DFT results

compound & space group & theory & remark & result & experiment \\
\hline
CsGaTe$_{3}$ & P2$_{1}$/c & r2SCAN+rVV10 & - & energy liberated on incorporation of O$_{2}$ 5.61 eV per molecule; O$_{2}$ mass uptake (step 1) 4.1 % & - \\
TiNiCuAl & F$\bar{4}$3m & GGA-PBE & - & ΔH$_{f}$ -0.48 eV/atom & - \\
CuO & P42/m & r²SCAN & - & highest magnetic moment on any atom 0.62 Bohr magnetons; unsigned degree of spin polarisation at E$_{F}$ 8 % & CuO (C2/c): ordered moment = 0.64 μB (for Cu) \\
Li$_{7}$Co$_{2}$F$_{11}$ & P$\bar{1}$ & r2SCAN+rVV10 & the magnetic order is undecided & highest magnetic moment on any atom 2.57 Bohr magnetons; magnetization 0.37 T; energy gain of the FM state over the most stable alternative spin configuration 0.0 meV per magnetic atom & - \\